Computed values

We ran GGA-PBEsol on ScRh2NiB (P4/mmm) and found that its volume per atom is 13 Å³/atom.
We ran PET-MAD-S 1.6 (machine-learned potential) on Hf2InC (R-3m) and found that its volume per atom is 17 Å³/atom.
When BaZnSbF (P4/nmm) is calculated with r2SCAN meta-GGA, the volume per atom is 24 Å³/atom. Experiment gives it a volume of 24.08 Å³/atom (293 K, diffraction).
When VCrPt2 (P4/mmm) (3 + 3 superlattice) is calculated with MACE-MPA-0 (machine-learned potential), the volume per atom is 14 Å³/atom.
When Mo3Mg (Pm-3n) is calculated with HSE06 hybrid DFT, the volume per atom is 16 Å³/atom.
We ran GGA-PBEsol on Sc4CoZnGa2 (R-3m) and found that its volume per atom is 17 Å³/atom.
When Ta2Zn3Pt3 (Pmc21) (2 + 2 superlattice) is calculated with r2SCAN meta-GGA, the volume per atom is 16 Å³/atom.
We ran PET-MAD-S 1.6 (machine-learned potential) on Zr2CuAsP (P3m1) (4 + 4 superlattice) and found that its volume per atom is 17 Å³/atom.
When Ca2ZrSiO6 (P4/mmm) (1 + 1 superlattice) is calculated with MACE-MPA-0 (machine-learned potential), the volume per atom is 12 Å³/atom.
We ran r2SCAN meta-GGA on CuBSeS (P-4) (2 + 2 superlattice) and found that its volume per atom is 15 Å³/atom.
When AuAlZn (P4/mmm) (2 + 2 superlattice) is calculated with SevenNet-0 (machine-learned potential), the volume per atom is 19 Å³/atom.
When Ni4Au (Immm) is calculated with MACE-MPA-0 (machine-learned potential), the volume per atom is 12 Å³/atom.
We ran GGA-PBEsol on monoclinic Ba2BiSbO6 (1 + 1 superlattice) and found that its volume per atom is 16 Å³/atom. Measurements on Ba2BiSbO6 (C2/m) find a volume of 15.54 Å³/atom (diffraction).
When TaNbAu8Ag2 (P4/mmm) (1 + 1 superlattice) is calculated with GGA-PBEsol, the volume per atom is 17 Å³/atom.
We ran WC on IrGeP (Pmn21) and found that its volume per atom is 16 Å³/atom.
When NaCuClI (P3m1) is calculated with PET-OMat-S (machine-learned potential), the volume per atom is 29 Å³/atom.
When Al (Cmcm) is calculated with r2SCAN meta-GGA, the volume per atom is 17 Å³/atom. As measured, Al (Fm-3m) has a volume of 16.60 Å³/atom (diffraction).
We ran PET-OMat-S (machine-learned potential) on LaAg2AlIn (P4/mmm) (2 + 2 superlattice) and found that its volume per atom is 23 Å³/atom.
When SnAu (P6/mmm) (3 + 3 superlattice) is calculated with GGA-PBEsol, the volume per atom is 22 Å³/atom. Measurements on SnAu (P63/mmc) find a volume of 22.35 Å³/atom (diffraction).
When PtAuAg2 (R3m) is calculated with r2SCAN meta-GGA, the volume per atom is 17 Å³/atom.
We ran PBEsol+D3 on MgZnC (F-43m) (1 + 1 superlattice) and found that its volume per atom is 12 Å³/atom.
We ran GGA-PBEsol on MgCdTe2 (P-3m1) (3 + 3 superlattice) and found that its volume per atom is 27 Å³/atom.
We ran r2SCAN meta-GGA on InBiTeSe (P3m1) (3 + 3 superlattice) and found that its volume per atom is 31 Å³/atom.
When MoTeSeF (P2/m) (1 + 1 superlattice) is calculated with PET-MAD-S 1.6 (machine-learned potential) (remark: doubtful: the cells may differ in a second way, such as a distortion that only some of them made, so their differences needn't come from the stated change), the volume per atom is 18 Å³/atom.
We ran GGA-PBEsol on AlB2-type TaB2 and found that its volume per atom is 9 Å³/atom. When it is measured, the volume is 8.98 Å³/atom (diffraction).
When Ga2AsP (Pca21) (2 + 2 superlattice) is calculated with HSE03, the volume per atom is 22 Å³/atom.
We ran HISS on 1T-LiTiS2 (P-3m1) and found that its volume per atom is 16 Å³/atom. In the lab, it shows a volume of 16.03 Å³/atom (diffraction).
We ran PET-MAD-S 1.6 (machine-learned potential) on Ta2AsP (Cm) and found that its volume per atom is 17 Å³/atom.
When TaCo4Cu (F-43m) is calculated with EAM (force field), the volume per atom is 12 Å³/atom.
When Ir3Ni2 (R-3m) is calculated with PET-OMat-S (machine-learned potential), the volume per atom is 13 Å³/atom.
We ran PET-OMat-S (machine-learned potential) on OsRuN4 (Pmn21) (2 + 2 superlattice) and found that its volume per atom is 9 Å³/atom.
We ran r2SCAN meta-GGA on MnCr (Pm-3m) (1 + 1 superlattice) (remark: doubtful) and found that its volume per atom is 14 Å³/atom.